Computed values

Formula, Method, Volume [Å³/atom], lab value
cobalt pentlandite (Co₉S₈), r2SCAN, 13.5, volume 14.39 Å³/atom (diffraction)